{"formula": "4H-silicon carbide", "sg": "P63mc", "case": "ε_biax = -3.6% in the (0001) plane", "experiment": "unstrained SiC (4H, P63mc): band gap = 3.3 eV (approximate)", "xc": "GW (G₀W₀@PBE)", "calculated band gap [eV]": 2.79}
{"formula": "α-beryllium sulfate", "xc": "GGA-PBEsol", "lowest zone-centre optic mode frequency (negative when imaginary) [cm-1]": 169.0}
{"formula": "Nb5HfCN5", "sg": "P3m1", "case": "under an applied pressure of 8 GPa", "xc": "r2SCAN meta-GGA", "mean atomic volume [Å^3/atom]": 10.7}
{"formula": "InGaAs2N4", "sg": "P3m1", "xc": "PET-OMAD-S (machine-learned potential)", "formation energy [eV per atom]": 0.36}
{"formula": "FePt2Co", "sg": "Pmmm", "xc": "GGA-PBEsol", "DOS within ~0.2 eV of EF [states/eV per atom]": 1.023, "Fermi-surface average of vF [10⁵ m/s]": 3.051, "near-EF spin polarization [%]": -59.59, "highest spin magnetic moment among all atomic sites [μ_B]": 2.908}
{"formula": "CrTiN2", "sg": "Imma", "xc": "GGA-PBEsol", "DOS within ~0.4 eV of EF [states/eV per atom]": 0.476, "near-EF spin polarization [%]": 12.12, "highest spin magnetic moment among all atomic sites [μ_B]": 2.005, "ΔE relative to the P4/mmm configuration [meV atom⁻¹]": 0.338}
{"formula": "TaSi4Ge5", "sg": "Cm", "xc": "GGA-PBE", "calculated band gap [eV]": 0.00}
{"formula": "Ga2Al3BN6", "sg": "P3m1", "xc": "PET-OMAD-S (machine-learned potential)", "elastic stiffness coefficient c44 [GPa]": 97.03, "polycrystalline Poisson's ratio ν (Hill average)": 0.339, "theoretical Vickers hardness (Hv, empirical model) [GPa]": 11.11, "polycrystalline P-wave velocity [km s⁻¹]": 8.340, "transverse acoustic velocity vT in polycrystalline form [km s⁻¹]": 4.118, "Debye temperature from elastic constants [K]": 637.7}
{"formula": "hexagonal-diamond germanium", "case": "ε_biax = -2.4% in the (10-10) plane", "experiment": "unstrained Ge (4-layer polytype, P63/mmc): highest zone-centre phonon = 299 cm⁻¹ (powder, Raman)", "xc": "GGA-PBEsol", "remark": "doubtful: the k-mesh, or the interpolation on it, may be too coarse; without LO-TO splitting", "highest optical phonon frequency at Γ [cm-1]": 298}
{"formula": "tetragonal lead titanate", "case": "-2.25% uniaxial deformation along [001], cell otherwise fixed", "experiment": "unstrained PbTiO3 (tetragonal perovskite, P4mm): static permittivity = 200 (298 K)", "xc": "GGA-PBE", "total (electronic + ionic) dielectric constant": 36.0}
{"formula": "Ca2ZrTiO6", "sg": "Pmm2", "xc": "GGA-PBEsol", "formation energy [eV per atom]": -3.23}
{"formula": "IrZnSr3O6", "sg": "R-3c", "experiment": "a = 9.633, c = 11.203 Å (powder)", "xc": "GGA-PBEsol", "density [g/cm^3]": 6.924, "average nearest-neighbor distance ⟨dNN⟩ [angstrom]": 2.153, "lattice constant a [angstrom]": 9.534, "c [angstrom]": 11.27, "Zn-site bond length averaged over the 6 nearest neighbours [angstrom]": 2.192}
{"formula": "cubic strontium zirconate", "sg": "Pm-3m", "xc": "revPBE", "electron effective mass [m₀]": 0.51}
{"formula": "Fe4RbBaAs4", "sg": "Cmmm", "xc": "GGA-PBE", "calculated band gap [eV]": 0.00}
{"formula": "ZnBaAsF", "sg": "P4/nmm", "case": "fixed BaCdAsF cell", "xc": "r2SCAN meta-GGA", "average nearest-neighbor distance ⟨dNN⟩ [angstrom]": 2.665, "Zn-site bond length averaged over the 8 nearest neighbours [angstrom]": 2.886}
{"formula": "AgCu7O4", "sg": "P2/m", "case": "-0.75% biaxial strain in the (010) plane", "xc": "GGA-PBEsol", "lattice constant a [angstrom]": 4.262, "b lattice parameter [angstrom]": 5.808, "c [angstrom]": 6.439, "density [g/cm^3]": 6.510, "average nearest-neighbor distance ⟨dNN⟩ [angstrom]": 1.853, "shortest Cu–neighbor distance in the first coordination shell [angstrom]": 1.825}
{"formula": "sodium bromide", "sg": "Pm-3m", "case": "fixed NaCl cell", "experiment": "unstrained NaBr (Fm-3m): band gap = 7.7 eV (single crystal)", "xc": "r2SCAN meta-GGA", "calculated min. direct gap [eV]": 4.671}
{"formula": "Ge3Hf3N8", "sg": "R-3m", "xc": "GGA-PBEsol", "mean atomic volume [Å^3/atom]": 11.6}
{"formula": "rhombohedral lanthanum aluminate", "experiment": "band gap = 5.6 eV (single crystal, optical measurement)", "xc": "PBE0", "calculated min. direct gap [eV]": 6.326}
{"formula": "SnPd", "sg": "Pnma", "case": "ε_biax = -2% in the (100) plane", "xc": "r2SCAN meta-GGA", "maximum first-shell bond length around palladium [angstrom]": 3.257, "εzz (z normal to the (100) plane) [%]": 2.592}
{"formula": "Sr2NI", "sg": "R-3m", "xc": "r2SCAN meta-GGA", "formation energy [eV per atom]": -1.38}
{"formula": "Cu5SnO6", "sg": "P3m1", "xc": "GGA-PBE", "mean atomic volume [Å^3/atom]": 12.7}
{"formula": "NiZr3Si4", "sg": "Pm", "xc": "GGA-PBE", "formation energy [eV per atom]": -0.65}
{"formula": "Sc2PCl3", "sg": "P4/mmm", "case": "+3% uniaxial deformation along [110], cell otherwise fixed", "xc": "revPBE", "calculated band gap [eV]": 0.00}
{"formula": "SnGeSi2O8", "sg": "Pm", "case": "-1% biaxial strain in the (001) plane", "xc": "HSE06@PBE", "calculated band gap [eV]": 4.34}
{"formula": "ordered GeSe0.4Te0.6", "sg": "R-3m", "case": "under an applied pressure of 2 GPa", "xc": "TPSS", "mean atomic volume [Å^3/atom]": 24.3}
{"formula": "CoFeB", "sg": "Pbcm", "case": "+1.5% [001] uniaxial strain", "xc": "LAK", "total magnetic moment per atom [μ_B/atom]": 1.30}
{"formula": "Mn3LiKO6", "sg": "C2", "case": "under an applied pressure of 4 GPa", "xc": "PBE+U", "highest spin magnetic moment among all atomic sites [μ_B]": 3.789}
{"formula": "InB3N4", "sg": "P3m1", "xc": "GGA-PBE", "lowest zone-centre optic mode frequency (negative when imaginary) [cm-1]": 112.7}
{"formula": "CoPdOS", "sg": "R3m", "case": "-1.2% [0001] uniaxial strain", "xc": "PET-OMat-S (machine-learned potential)", "mean atomic volume [Å^3/atom]": 13.2}
{"formula": "ScInO3", "sg": "R32", "case": "+3% biaxial strain in the (0001) plane", "xc": "GGA-PBEsol", "hole effective mass (harmonic mean over directions) [m₀]": 2.353, "strain energy per atom [meV atom⁻¹]": 21.37, "half-trace of the in-plane stress tensor (compression negative) [GPa]": 9.440}
{"formula": "SnHfO4", "sg": "P21212", "xc": "GGA-PBE", "electron effective mass [m₀]": 0.38}